Relaxed structures from a DFT study of interstitial Mn in MoS2 (P63/mmc)

They can include metastable forms and reference structures, such as a clean host or a free molecule. Learned potentials proposed many of the starting structures, and made any amorphous part.

A periodic cell (MnMo18S36, charge +1, atomic moments summing to 3.7 μB), relaxed in r2SCAN+rVV10 with forces of up to 0.13 eV/Å left:
55
Lattice="9.5196 0 0 4.7598 8.2442 0 0 0 12.4361" pbc="T T T"
Mn 3.098 1.745 0.454
S 1.431 0.793 1.578
S 4.848 0.857 1.632
S 7.933 0.887 1.642
S 6.364 3.639 1.638
S 9.515 3.633 1.628
S 3.194 3.715 1.631
S 4.762 6.374 1.639
S 7.936 6.372 1.627
S 11.108 6.378 1.636
Mo 3.186 1.801 3.183
Mo 6.362 1.809 3.197
Mo 9.499 1.809 3.203
Mo 4.779 4.55 3.195
Mo 7.938 4.547 3.184
Mo 11.089 4.543 3.194
Mo 6.348 7.267 3.199
Mo 9.512 7.277 3.195
Mo 12.692 7.29 3.189
S 1.605 0.89 4.726
S 4.762 0.882 4.735
S 3.175 3.629 4.733
S 9.518 3.64 4.749
S 7.941 6.372 4.748
S 11.102 6.374 4.742
S 7.935 0.88 4.755
S 6.362 3.639 4.75
S 4.761 6.378 4.75
S 3.175 1.834 7.691
S 6.368 1.838 7.702
S 9.503 1.835 7.708
S 4.776 4.594 7.704
S 7.934 4.58 7.729
S 11.089 4.593 7.704
S 6.342 7.312 7.707
S 9.523 7.307 7.704
S 12.691 7.326 7.729
Mo 1.565 0.905 9.232
Mo 4.797 0.901 9.226
Mo 3.178 3.707 9.228
Mo 7.936 0.921 9.276
Mo 6.347 3.664 9.273
Mo 9.527 3.664 9.273
Mo 4.766 6.414 9.276
Mo 7.936 6.42 9.272
Mo 11.104 6.412 9.275
S 3.189 1.842 10.673
S 6.339 1.824 10.819
S 9.526 1.824 10.822
S 4.752 4.579 10.82
S 7.931 4.579 10.829
S 11.112 4.578 10.822
S 6.344 7.337 10.821
S 9.521 7.334 10.822
S 12.689 7.325 10.831

A periodic cell (MnMo18S36, charge -2, net moment 1 μB), relaxed in HSE06 with forces of up to 0.22 eV/Å left:
55
Lattice="9.5196 0 0 4.7598 8.2442 0 0 0 12.4361" pbc="T T T"
Mn 3.163 1.831 0.503
S 1.452 0.84 1.585
S 4.901 0.841 1.556
S 6.348 3.669 1.643
S 9.505 3.671 1.637
S 3.182 3.822 1.554
S 4.76 6.409 1.649
S 7.928 6.397 1.638
S 11.111 6.415 1.642
S 7.93 0.924 1.653
Mo 3.191 1.833 3.183
Mo 6.369 1.849 3.192
Mo 9.479 1.855 3.192
Mo 4.784 4.597 3.192
Mo 7.927 4.575 3.173
Mo 11.074 4.592 3.18
Mo 6.342 7.281 3.192
Mo 9.512 7.292 3.179
Mo 12.687 7.323 3.176
S 1.595 0.921 4.686
S 4.76 0.906 4.696
S 7.933 0.917 4.728
S 3.167 3.664 4.695
S 6.352 3.668 4.72
S 9.514 3.676 4.714
S 4.76 6.413 4.729
S 7.938 6.401 4.715
S 11.098 6.408 4.712
S 9.482 1.85 7.708
S 6.383 1.857 7.717
S 4.77 4.588 7.734
S 11.095 4.586 7.736
S 6.345 7.309 7.739
S 9.521 7.3 7.737
S 3.175 1.804 7.751
S 7.937 4.58 7.751
S 12.693 7.339 7.755
Mo 1.489 0.921 9.243
Mo 4.863 0.908 9.243
Mo 3.177 3.691 9.245
Mo 7.937 0.945 9.279
Mo 6.356 3.667 9.278
Mo 9.518 3.656 9.277
Mo 4.759 6.41 9.278
Mo 7.939 6.402 9.278
Mo 11.115 6.411 9.277
S 3.177 1.801 10.672
S 6.359 1.844 10.822
S 9.505 1.839 10.833
S 4.749 4.575 10.806
S 7.936 4.58 10.815
S 11.115 4.575 10.801
S 6.344 7.332 10.802
S 9.524 7.323 10.801
S 12.693 7.338 10.808

A periodic cell (MnMo18S36, charge -3), relaxed in HSE06 with forces of up to 0.17 eV/Å left:
55
Lattice="9.5196 0 0 4.7598 8.2442 0 0 0 12.4361" pbc="T T T"
Mn 3.16 1.823 0.554
S 1.539 0.894 1.487
S 4.795 0.911 1.491
S 3.184 3.694 1.489
S 7.931 0.936 1.613
S 6.346 3.665 1.585
S 9.523 3.666 1.587
S 4.771 6.405 1.61
S 7.935 6.413 1.589
S 11.106 6.411 1.613
Mo 3.167 1.829 3.121
Mo 6.341 1.858 3.147
Mo 9.511 1.855 3.15
Mo 4.778 4.565 3.146
Mo 7.929 4.577 3.127
Mo 11.086 4.566 3.144
Mo 6.361 7.307 3.149
Mo 9.497 7.312 3.146
Mo 12.691 7.325 3.122
S 1.599 0.923 4.655
S 4.742 0.921 4.654
S 7.928 0.909 4.671
S 3.171 3.648 4.655
S 6.355 3.67 4.678
S 9.511 3.67 4.673
S 4.753 6.413 4.669
S 7.933 6.402 4.671
S 11.114 6.417 4.663
S 3.175 1.834 7.779
S 6.359 1.844 7.77
S 9.508 1.84 7.768
S 4.777 4.582 7.774
S 7.938 4.58 7.79
S 11.093 4.584 7.773
S 6.347 7.313 7.766
S 9.52 7.313 7.77
S 12.693 7.329 7.781
Mo 1.574 0.907 9.286
Mo 4.777 0.906 9.288
Mo 7.936 0.924 9.314
Mo 3.174 3.686 9.294
Mo 6.354 3.666 9.318
Mo 9.529 3.66 9.32
Mo 4.768 6.414 9.313
Mo 7.934 6.423 9.317
Mo 11.105 6.413 9.307
S 6.33 1.825 10.847
S 4.751 4.573 10.846
S 11.118 4.578 10.849
S 9.523 7.34 10.846
S 12.692 7.328 10.847
S 3.164 1.828 10.924
S 9.536 1.818 10.851
S 7.938 4.583 10.853
S 6.346 7.346 10.85

A periodic cell (MnMo18S36, charge -3), relaxed in HSE06 with forces of up to 0.23 eV/Å left:
55
Lattice="9.5196 0 0 4.7598 8.2442 0 0 0 12.4361" pbc="T T T"
Mn 3.17 1.829 0.502
S 4.908 0.852 1.54
S 3.187 3.82 1.521
S 1.446 0.844 1.59
S 6.345 3.668 1.636
S 9.505 3.673 1.633
S 7.93 6.396 1.631
S 11.114 6.416 1.636
S 7.926 0.926 1.655
S 4.76 6.404 1.651
Mo 3.192 1.831 3.168
Mo 6.365 1.856 3.194
Mo 9.477 1.857 3.191
Mo 4.788 4.589 3.193
Mo 7.926 4.576 3.168
Mo 11.069 4.596 3.176
Mo 6.346 7.279 3.189
Mo 9.514 7.287 3.176
Mo 12.686 7.324 3.173
S 1.597 0.92 4.68
S 4.757 0.902 4.689
S 7.932 0.918 4.726
S 3.161 3.661 4.686
S 6.354 3.67 4.723
S 9.511 3.674 4.711
S 4.762 6.412 4.725
S 7.936 6.401 4.709
S 11.098 6.409 4.708
S 9.494 1.849 7.734
S 6.375 1.851 7.739
S 4.791 4.593 7.74
S 7.939 4.586 7.748
S 11.077 4.593 7.739
S 6.349 7.295 7.731
S 9.516 7.296 7.738
S 3.171 1.831 7.762
S 12.692 7.326 7.759
Mo 1.507 0.867 9.248
Mo 4.845 0.873 9.247
Mo 3.177 3.76 9.248
Mo 7.938 0.922 9.281
Mo 6.382 3.685 9.285
Mo 9.499 3.682 9.286
Mo 4.769 6.411 9.281
Mo 7.937 6.391 9.285
Mo 11.098 6.407 9.28
S 3.169 1.826 10.681
S 6.357 1.835 10.808
S 9.511 1.834 10.816
S 4.77 4.586 10.807
S 7.938 4.585 10.831
S 11.098 4.585 10.809
S 6.344 7.317 10.819
S 9.521 7.318 10.81
S 12.691 7.324 10.808

A periodic cell (MnMo18S36, charge +3), relaxed in HSE06 with forces of up to 0.16 eV/Å left:
55
Lattice="9.5196 0 0 4.7598 8.2442 0 0 0 12.4361" pbc="T T T"
Mn 3.17 1.793 0.474
S 1.58 0.877 1.643
S 4.762 0.878 1.646
S 7.934 0.888 1.607
S 3.172 3.629 1.647
S 6.358 3.634 1.595
S 9.514 3.636 1.597
S 4.768 6.373 1.605
S 7.936 6.369 1.597
S 11.103 6.375 1.601
Mo 6.35 1.811 3.132
Mo 9.507 1.811 3.136
Mo 4.777 4.537 3.131
Mo 7.929 4.541 3.126
Mo 11.081 4.542 3.136
Mo 6.354 7.272 3.136
Mo 9.507 7.27 3.137
Mo 12.688 7.287 3.126
Mo 3.165 1.789 3.207
S 1.563 0.867 4.698
S 4.779 0.869 4.696
S 7.93 0.877 4.668
S 6.354 3.633 4.677
S 9.513 3.634 4.681
S 3.174 3.653 4.692
S 4.757 6.375 4.667
S 7.932 6.37 4.683
S 11.106 6.377 4.67
S 3.174 1.833 7.767
S 6.36 1.833 7.765
S 9.509 1.832 7.768
S 4.77 4.591 7.766
S 7.933 4.58 7.779
S 11.098 4.59 7.765
S 6.341 7.317 7.767
S 9.525 7.313 7.764
S 12.691 7.325 7.779
Mo 1.565 0.905 9.288
Mo 4.794 0.901 9.284
Mo 7.937 0.92 9.312
Mo 3.178 3.704 9.286
Mo 6.349 3.667 9.311
Mo 9.527 3.666 9.31
Mo 4.765 6.416 9.313
Mo 7.938 6.421 9.31
Mo 11.109 6.415 9.315
S 3.18 1.837 10.723
S 6.348 1.826 10.836
S 9.514 1.829 10.837
S 4.758 4.585 10.838
S 7.934 4.581 10.839
S 11.105 4.583 10.842
S 6.343 7.326 10.837
S 9.52 7.326 10.842
S 12.691 7.327 10.846

A periodic cell (MnMo18S36, charge +3, net moment 4 μB), relaxed in HSE06:
55
Lattice="9.5196 0 0 4.7598 8.2442 0 0 0 12.4361" pbc="T T T"
Mn 3.175 1.789 0.373
S 1.509 0.835 1.734
S 4.841 0.834 1.734
S 7.933 0.883 1.713
S 6.351 3.631 1.704
S 9.514 3.631 1.701
S 3.174 3.717 1.73
S 4.762 6.374 1.711
S 7.933 6.37 1.701
S 11.104 6.374 1.706
Mo 3.169 1.792 3.248
Mo 7.929 4.542 3.233
Mo 11.08 4.55 3.25
Mo 12.686 7.287 3.246
Mo 6.362 1.808 3.254
Mo 9.496 1.806 3.253
Mo 4.777 4.55 3.252
Mo 6.343 7.266 3.253
Mo 9.514 7.264 3.251
S 1.587 0.882 4.767
S 4.759 0.88 4.766
S 7.932 0.881 4.782
S 3.172 3.63 4.764
S 6.358 3.638 4.781
S 9.509 3.637 4.78
S 4.758 6.377 4.782
S 7.932 6.366 4.78
S 11.105 6.376 4.781
S 3.173 1.833 7.659
S 6.374 1.838 7.676
S 9.492 1.835 7.676
S 4.781 4.599 7.676
S 7.934 4.58 7.703
S 11.086 4.599 7.676
S 6.337 7.301 7.676
S 9.527 7.301 7.675
S 12.691 7.325 7.705
Mo 1.554 0.899 9.164
Mo 4.803 0.898 9.164
Mo 7.937 0.921 9.224
Mo 3.178 3.714 9.165
Mo 6.349 3.666 9.217
Mo 9.529 3.665 9.216
Mo 4.766 6.415 9.224
Mo 7.938 6.422 9.216
Mo 11.107 6.414 9.224
S 3.173 1.835 10.56
S 6.338 1.825 10.744
S 9.528 1.824 10.743
S 4.751 4.578 10.744
S 11.114 4.578 10.746
S 6.345 7.34 10.742
S 9.521 7.338 10.745
S 7.934 4.581 10.751
S 12.691 7.327 10.761

A periodic cell (MnMo18S36, charge +3, net moment 4 μB), relaxed in HSE06:
55
Lattice="9.5196 0 0 4.7598 8.2442 0 0 0 12.4361" pbc="T T T"
S 4.761 0.92 1.638
S 3.174 3.668 1.638
S 6.349 3.669 1.635
S 9.52 3.674 1.644
S 7.938 6.413 1.645
S 11.103 6.414 1.644
S 1.599 0.926 1.661
S 7.92 0.931 1.659
S 4.763 6.397 1.659
Mo 3.185 1.841 3.171
Mo 6.327 1.841 3.172
Mo 9.515 1.845 3.189
Mo 4.756 4.561 3.172
Mo 7.926 4.579 3.177
Mo 11.105 4.58 3.177
Mo 6.353 7.321 3.19
Mo 9.516 7.331 3.177
Mo 12.679 7.323 3.188
S 1.596 0.927 4.7
S 4.76 0.927 4.705
S 7.924 0.926 4.701
S 3.178 3.666 4.705
S 6.342 3.666 4.706
S 9.52 3.675 4.708
S 4.759 6.407 4.701
S 7.938 6.415 4.708
S 11.105 6.417 4.708
S 3.174 1.827 7.722
S 6.341 1.829 7.721
S 9.519 1.837 7.729
S 4.759 4.57 7.721
S 7.937 4.578 7.723
S 11.101 4.578 7.724
S 6.354 7.318 7.729
S 9.518 7.317 7.724
S 12.683 7.317 7.729
Mo 1.6 0.921 9.242
Mo 7.926 0.923 9.24
Mo 4.764 6.399 9.241
Mo 4.763 0.913 9.253
Mo 3.174 3.665 9.253
Mo 6.353 3.665 9.252
Mo 9.523 3.683 9.257
Mo 7.952 6.403 9.258
Mo 11.094 6.403 9.258
S 3.176 1.831 10.785
S 6.34 1.831 10.785
S 9.515 1.847 10.771
S 4.759 4.57 10.785
S 7.93 4.575 10.795
S 11.105 4.577 10.792
S 6.359 7.313 10.771
S 9.518 7.325 10.791
S 12.679 7.318 10.769
Mn 0 -0.001 12.432

A periodic cell (MnMo18S36, charge -1, net moment 2 μB), relaxed in HSE06:
55
Lattice="9.5196 0 0 4.7598 8.2442 0 0 0 12.4361" pbc="T T T"
Mn 14.27 8.239 0.059
S 4.758 0.924 1.623
S 3.175 3.665 1.623
S 6.35 3.67 1.62
S 9.52 3.707 1.579
S 7.966 6.399 1.581
S 11.077 6.4 1.584
S 1.584 0.919 1.651
S 7.933 0.926 1.66
S 4.764 6.411 1.664
Mo 7.955 4.596 3.146
Mo 11.084 4.591 3.146
Mo 9.515 7.31 3.147
Mo 3.182 1.84 3.154
Mo 6.328 1.843 3.155
Mo 9.513 1.954 3.168
Mo 4.758 4.561 3.156
Mo 6.445 7.265 3.17
Mo 12.589 7.27 3.169
S 1.572 0.912 4.668
S 4.758 0.921 4.682
S 7.945 0.917 4.664
S 3.171 3.666 4.682
S 6.353 3.671 4.681
S 9.52 3.715 4.718
S 4.761 6.425 4.663
S 7.973 6.392 4.72
S 11.068 6.394 4.718
S 3.176 1.829 7.732
S 6.315 1.839 7.723
S 9.526 1.846 7.742
S 4.756 4.538 7.72
S 7.924 4.573 7.745
S 11.106 4.587 7.744
S 6.362 7.324 7.742
S 9.526 7.318 7.745
S 12.709 7.335 7.753
Mo 1.611 0.932 9.262
Mo 4.755 0.917 9.279
Mo 7.893 0.981 9.255
Mo 3.177 3.655 9.278
Mo 6.331 3.651 9.278
Mo 9.517 3.686 9.277
Mo 4.794 6.333 9.253
Mo 7.95 6.397 9.278
Mo 11.104 6.409 9.279
S 3.17 1.827 10.815
S 6.323 1.834 10.823
S 9.52 1.844 10.79
S 4.754 4.549 10.826
S 7.922 4.571 10.814
S 11.107 4.584 10.81
S 6.352 7.32 10.788
S 9.525 7.319 10.811
S 12.717 7.335 10.774

A periodic cell (MnMo18S36, net moment 5 μB), relaxed in HSE06 with forces of up to 0.15 eV/Å left:
55
Lattice="9.5196 0 0 4.7598 8.2442 0 0 0 12.4361" pbc="T T T"
S 1.598 0.931 1.64
S 4.765 0.933 1.624
S 7.924 0.923 1.641
S 3.181 3.671 1.633
S 6.345 3.663 1.63
S 9.517 3.669 1.631
S 4.756 6.412 1.633
S 7.937 6.411 1.638
S 11.096 6.412 1.636
Mo 3.193 1.845 3.167
Mo 6.331 1.845 3.17
Mo 9.518 1.844 3.173
Mo 4.767 4.541 3.183
Mo 7.93 4.569 3.163
Mo 11.094 4.568 3.161
Mo 6.358 7.342 3.174
Mo 9.51 7.35 3.163
Mo 12.669 7.329 3.174
S 1.597 0.93 4.702
S 4.762 0.927 4.705
S 7.928 0.923 4.698
S 3.173 3.665 4.703
S 6.354 3.659 4.707
S 9.517 3.67 4.698
S 4.761 6.409 4.694
S 7.939 6.409 4.694
S 11.095 6.41 4.693
S 3.174 1.831 7.729
S 6.316 1.841 7.719
S 9.527 1.843 7.738
S 4.755 4.544 7.719
S 7.926 4.571 7.733
S 11.106 4.583 7.736
S 6.36 7.325 7.737
S 9.525 7.321 7.736
S 12.706 7.331 7.748
Mo 7.89 0.981 9.245
Mo 4.795 6.337 9.249
Mo 1.615 0.932 9.257
Mo 4.753 0.921 9.271
Mo 3.177 3.654 9.272
Mo 6.336 3.655 9.271
Mo 9.515 3.691 9.266
Mo 7.954 6.39 9.265
Mo 11.101 6.405 9.267
S 3.171 1.828 10.808
S 6.323 1.834 10.812
S 9.518 1.853 10.773
S 4.754 4.55 10.815
S 7.926 4.572 10.805
S 11.103 4.583 10.798
S 6.368 7.312 10.773
S 9.523 7.318 10.796
S 12.697 7.327 10.761
Mn 4.761 8.242 12.406

A periodic cell (MnMo18S36, charge +2, net moment 5 μB), relaxed in DD-RSH-CAM:
55
Lattice="9.5196 0 0 4.7598 8.2442 0 0 0 12.4361" pbc="T T T"
Mn 9.509 5.485 0.059
S 1.567 0.897 1.682
S 4.739 0.902 1.69
S 7.914 0.897 1.686
S 3.156 3.643 1.69
S 6.322 3.643 1.69
S 9.501 3.621 1.712
S 4.74 6.394 1.687
S 7.892 6.407 1.713
S 11.106 6.406 1.718
Mo 3.146 1.808 3.221
Mo 6.324 1.808 3.221
Mo 9.496 1.79 3.22
Mo 11.092 4.55 3.236
Mo 4.735 4.559 3.221
Mo 7.898 4.551 3.234
Mo 6.306 7.315 3.221
Mo 9.494 7.318 3.236
Mo 12.686 7.315 3.221
S 1.563 0.894 4.758
S 4.739 0.902 4.758
S 7.917 0.895 4.758
S 3.157 3.641 4.758
S 6.322 3.642 4.758
S 9.498 3.634 4.756
S 4.741 6.397 4.759
S 7.903 6.397 4.756
S 11.095 6.398 4.755
S 3.169 1.826 7.797
S 6.335 1.825 7.798
S 9.512 1.818 7.798
S 4.751 4.568 7.798
S 7.916 4.567 7.801
S 11.108 4.567 7.801
S 6.334 7.324 7.798
S 9.512 7.331 7.801
S 12.688 7.322 7.798
Mo 1.586 0.913 9.335
Mo 4.756 0.93 9.335
Mo 7.927 0.913 9.335
Mo 3.186 3.65 9.335
Mo 6.326 3.65 9.335
Mo 9.516 3.647 9.32
Mo 4.756 6.405 9.335
Mo 7.919 6.415 9.32
Mo 11.112 6.413 9.322
S 7.905 4.559 10.839
S 11.119 4.556 10.843
S 9.51 7.345 10.843
S 3.165 1.823 10.874
S 6.337 1.823 10.87
S 9.512 1.818 10.867
S 4.752 4.57 10.869
S 6.335 7.322 10.866
S 12.688 7.321 10.866

A periodic cell (MnMo18S36, charge +1, net moment 4 μB), relaxed in DD-RSH-CAM:
55
Lattice="9.5196 0 0 4.7598 8.2442 0 0 0 12.4361" pbc="T T T"
S 4.764 0.926 1.63
S 3.183 3.667 1.63
S 6.341 3.667 1.631
S 9.519 3.672 1.635
S 7.933 6.415 1.635
S 11.101 6.413 1.635
S 1.605 0.934 1.665
S 7.92 0.93 1.654
S 4.761 6.391 1.661
Mo 3.192 1.845 3.17
Mo 6.324 1.848 3.179
Mo 9.517 1.849 3.187
Mo 4.759 4.566 3.175
Mo 7.927 4.579 3.166
Mo 11.108 4.57 3.165
Mo 6.354 7.322 3.186
Mo 9.51 7.335 3.165
Mo 12.68 7.318 3.183
S 1.595 0.927 4.71
S 4.759 0.921 4.708
S 7.926 0.923 4.711
S 3.179 3.667 4.708
S 6.343 3.671 4.708
S 9.519 3.676 4.703
S 4.76 6.41 4.712
S 7.941 6.411 4.704
S 11.096 6.409 4.701
S 3.183 1.835 7.729
S 6.338 1.834 7.726
S 9.519 1.834 7.718
S 4.76 4.569 7.727
S 7.936 4.572 7.721
S 11.099 4.577 7.721
S 6.353 7.322 7.719
S 9.519 7.323 7.722
S 12.684 7.318 7.72
Mo 1.6 0.928 9.247
Mo 7.925 0.923 9.244
Mo 4.762 6.396 9.243
Mo 7.956 6.395 9.25
Mo 4.769 0.911 9.265
Mo 3.17 3.674 9.265
Mo 6.352 3.664 9.264
Mo 9.519 3.678 9.254
Mo 11.086 6.399 9.258
S 3.179 1.832 10.794
S 6.345 1.83 10.795
S 9.518 1.853 10.769
S 4.76 4.572 10.795
S 7.938 4.577 10.798
S 11.096 4.577 10.8
S 6.361 7.315 10.776
S 9.515 7.318 10.799
S 12.673 7.31 10.763
Mn 4.757 8.24 12.429

A periodic cell (MnMo18S36, net moment 3 μB), relaxed in DD-RSH-CAM with forces of up to 0.17 eV/Å left:
55
Lattice="9.5196 0 0 4.7598 8.2442 0 0 0 12.4361" pbc="T T T"
Mn 3.158 1.824 0.351
S 1.49 0.877 1.726
S 4.876 0.859 1.697
S 7.942 0.913 1.687
S 6.348 3.668 1.692
S 9.495 3.68 1.688
S 3.163 3.765 1.708
S 4.768 6.405 1.7
S 7.932 6.416 1.687
S 11.107 6.411 1.689
Mo 3.227 1.785 3.221
Mo 6.381 1.837 3.234
Mo 9.457 1.867 3.244
Mo 4.778 4.581 3.236
Mo 7.921 4.588 3.218
Mo 11.045 4.6 3.238
Mo 6.348 7.303 3.239
Mo 9.526 7.305 3.232
Mo 12.689 7.323 3.225
S 1.588 0.939 4.74
S 3.154 3.643 4.738
S 4.79 0.906 4.763
S 7.932 0.906 4.781
S 6.353 3.669 4.766
S 9.492 3.685 4.773
S 4.759 6.408 4.768
S 7.935 6.411 4.768
S 11.107 6.414 4.769
S 3.149 1.847 7.677
S 6.372 1.835 7.684
S 9.495 1.847 7.687
S 4.806 4.603 7.663
S 7.937 4.583 7.71
S 11.075 4.61 7.683
S 6.336 7.265 7.652
S 9.521 7.306 7.684
S 12.702 7.325 7.714
Mo 1.535 0.813 9.168
Mo 4.795 0.899 9.177
Mo 7.937 0.917 9.236
Mo 6.355 3.666 9.233
Mo 9.522 3.681 9.231
Mo 3.212 3.772 9.172
Mo 4.782 6.401 9.238
Mo 7.928 6.418 9.232
Mo 11.108 6.423 9.233
S 3.142 1.849 10.543
S 9.535 1.824 10.749
S 6.333 1.819 10.753
S 4.77 4.573 10.775
S 7.936 4.582 10.766
S 11.112 4.591 10.755
S 6.348 7.314 10.786
S 9.518 7.344 10.755
S 12.698 7.325 10.767

A periodic cell (MnMo18S36, charge -1, net moment 8 μB), relaxed in DD-RSH-CAM:
55
Lattice="9.5196 0 0 4.7598 8.2442 0 0 0 12.4361" pbc="T T T"
S 4.761 0.92 1.643
S 3.188 3.672 1.648
S 6.336 3.674 1.648
S 9.518 3.667 1.641
S 7.96 6.398 1.61
S 11.085 6.394 1.624
S 1.609 0.934 1.668
S 7.909 0.939 1.664
S 4.76 6.433 1.688
Mo 3.194 1.843 3.186
Mo 6.32 1.844 3.188
Mo 9.511 1.853 3.188
Mo 4.759 4.576 3.194
Mo 7.936 4.585 3.171
Mo 11.099 4.571 3.173
Mo 6.445 7.307 3.192
Mo 9.511 7.313 3.17
Mo 12.598 7.321 3.194
S 1.591 0.929 4.711
S 4.759 0.911 4.709
S 7.925 0.936 4.714
S 3.178 3.673 4.716
S 6.343 3.674 4.713
S 9.516 3.67 4.709
S 4.763 6.447 4.693
S 7.968 6.392 4.738
S 11.074 6.389 4.729
S 9.516 1.797 7.737
S 3.205 1.855 7.701
S 6.31 1.852 7.692
S 4.763 4.575 7.72
S 7.935 4.57 7.716
S 11.1 4.571 7.713
S 6.355 7.308 7.715
S 9.52 7.333 7.72
S 12.689 7.316 7.719
Mo 1.681 0.922 9.235
Mo 7.834 0.938 9.237
Mo 9.52 3.668 9.236
Mo 4.769 6.391 9.241
Mo 7.958 6.401 9.241
Mo 11.085 6.402 9.243
Mo 4.767 0.931 9.259
Mo 3.18 3.674 9.257
Mo 6.343 3.659 9.258
S 9.519 1.811 10.743
S 6.318 1.847 10.819
S 3.193 1.851 10.806
S 4.761 4.577 10.789
S 7.943 4.57 10.781
S 11.091 4.572 10.781
S 6.37 7.306 10.766
S 9.518 7.324 10.787
S 12.67 7.311 10.761
Mn 14.276 8.242 12.432

A periodic cell (MnMo18S36, charge -2, net moment 1 μB), relaxed in DD-RSH-CAM with forces of up to 0.20 eV/Å left:
55
Lattice="9.5196 0 0 4.7598 8.2442 0 0 0 12.4361" pbc="T T T"
Mn 3.197 1.859 0.376
S 4.889 0.826 1.634
S 3.164 3.845 1.617
S 1.531 0.882 1.706
S 7.932 0.905 1.672
S 6.335 3.654 1.684
S 9.5 3.662 1.68
S 4.755 6.424 1.675
S 7.921 6.39 1.68
S 11.097 6.412 1.677
Mo 6.357 1.817 3.218
Mo 9.45 1.835 3.231
Mo 3.285 1.897 3.197
Mo 4.757 4.601 3.215
Mo 7.913 4.565 3.205
Mo 11.073 4.595 3.213
Mo 6.327 7.265 3.233
Mo 9.508 7.286 3.218
Mo 12.679 7.321 3.208
S 1.643 0.949 4.695
S 4.766 0.891 4.746
S 3.161 3.689 4.742
S 6.337 3.656 4.741
S 9.508 3.674 4.746
S 7.935 6.387 4.75
S 11.097 6.408 4.748
S 7.919 0.899 4.77
S 4.74 6.411 4.765
S 6.361 1.844 7.718
S 9.515 1.842 7.713
S 3.175 1.867 7.718
S 4.811 4.609 7.687
S 7.933 4.576 7.721
S 11.056 4.619 7.688
S 6.344 7.267 7.668
S 9.511 7.269 7.674
S 12.693 7.327 7.733
Mo 1.564 0.805 9.197
Mo 4.799 0.807 9.195
Mo 3.174 3.837 9.197
Mo 7.929 6.402 9.25
Mo 11.085 6.412 9.249
Mo 7.941 0.916 9.25
Mo 6.361 3.692 9.252
Mo 9.519 3.695 9.251
Mo 4.784 6.407 9.251
S 3.166 1.869 10.574
S 6.329 1.819 10.755
S 9.545 1.822 10.758
S 4.776 4.588 10.792
S 7.934 4.578 10.791
S 11.087 4.603 10.79
S 6.351 7.306 10.805
S 9.507 7.308 10.8
S 12.69 7.327 10.777

A periodic cell (MnMo18S36, charge -3), relaxed in DD-RSH-CAM with forces of up to 0.14 eV/Å left:
55
Lattice="9.5196 0 0 4.7598 8.2442 0 0 0 12.4361" pbc="T T T"
Mn 3.16 1.827 0.549
S 1.53 0.888 1.487
S 4.803 0.905 1.495
S 3.185 3.705 1.495
S 7.931 0.935 1.618
S 6.348 3.665 1.586
S 9.52 3.666 1.584
S 4.771 6.405 1.613
S 7.934 6.409 1.586
S 11.105 6.41 1.615
Mo 3.169 1.83 3.13
Mo 6.344 1.861 3.149
Mo 4.781 4.566 3.147
Mo 7.93 4.577 3.128
Mo 11.084 4.564 3.144
Mo 6.365 7.308 3.15
Mo 9.493 7.311 3.145
Mo 12.69 7.323 3.122
Mo 9.512 1.858 3.151
S 1.598 0.923 4.658
S 4.745 0.919 4.658
S 7.93 0.91 4.673
S 3.17 3.653 4.659
S 6.357 3.671 4.68
S 9.51 3.67 4.675
S 4.757 6.414 4.67
S 7.932 6.402 4.673
S 11.108 6.414 4.66
S 3.176 1.834 7.782
S 6.359 1.844 7.767
S 9.507 1.84 7.765
S 4.778 4.582 7.771
S 7.94 4.581 7.79
S 11.093 4.585 7.77
S 6.345 7.312 7.764
S 9.522 7.311 7.767
S 12.693 7.329 7.779
Mo 1.566 0.902 9.285
Mo 4.784 0.898 9.287
Mo 7.934 0.923 9.314
Mo 3.172 3.694 9.293
Mo 6.356 3.665 9.315
Mo 9.531 3.657 9.319
Mo 4.767 6.414 9.312
Mo 7.934 6.427 9.316
Mo 11.104 6.412 9.305
S 6.329 1.826 10.848
S 4.752 4.573 10.846
S 9.523 7.338 10.849
S 12.691 7.328 10.849
S 3.164 1.827 10.9
S 9.536 1.818 10.853
S 7.939 4.583 10.851
S 11.117 4.579 10.851
S 6.345 7.345 10.852

A periodic cell (MnMo18S36, charge -3), relaxed in DD-RSH-CAM with forces of up to 0.12 eV/Å left:
55
Lattice="9.5196 0 0 4.7598 8.2442 0 0 0 12.4361" pbc="T T T"
Mn 3.22 1.896 0.403
S 4.897 0.83 1.626
S 6.36 3.641 1.637
S 9.475 3.645 1.643
S 3.159 3.862 1.644
S 1.532 0.889 1.707
S 7.938 0.914 1.67
S 4.763 6.419 1.679
S 7.925 6.383 1.674
S 11.091 6.409 1.685
Mo 6.37 1.836 3.207
Mo 3.262 1.888 3.206
Mo 9.455 1.855 3.222
Mo 7.916 4.547 3.198
Mo 4.851 4.569 3.208
Mo 10.964 4.578 3.222
Mo 6.35 7.267 3.223
Mo 9.497 7.283 3.217
Mo 12.681 7.339 3.198
S 1.628 0.943 4.696
S 4.769 0.902 4.739
S 3.154 3.723 4.711
S 4.747 6.411 4.742
S 7.932 6.379 4.74
S 11.096 6.417 4.736
S 7.923 0.906 4.755
S 6.364 3.641 4.768
S 9.471 3.652 4.772
S 6.36 1.843 7.718
S 9.51 1.841 7.714
S 3.172 1.863 7.727
S 4.813 4.608 7.691
S 7.934 4.575 7.723
S 11.057 4.614 7.695
S 6.347 7.271 7.673
S 9.512 7.272 7.679
S 12.692 7.326 7.735
Mo 1.552 0.811 9.204
Mo 4.803 0.813 9.201
Mo 3.18 3.831 9.202
Mo 7.938 0.913 9.255
Mo 6.36 3.692 9.255
Mo 9.515 3.692 9.255
Mo 4.784 6.409 9.254
Mo 7.932 6.398 9.253
Mo 11.087 6.411 9.252
S 3.164 1.869 10.582
S 6.328 1.821 10.764
S 9.538 1.821 10.768
S 4.778 4.59 10.794
S 7.933 4.577 10.796
S 11.088 4.599 10.791
S 6.353 7.306 10.807
S 9.508 7.307 10.8
S 12.691 7.324 10.782
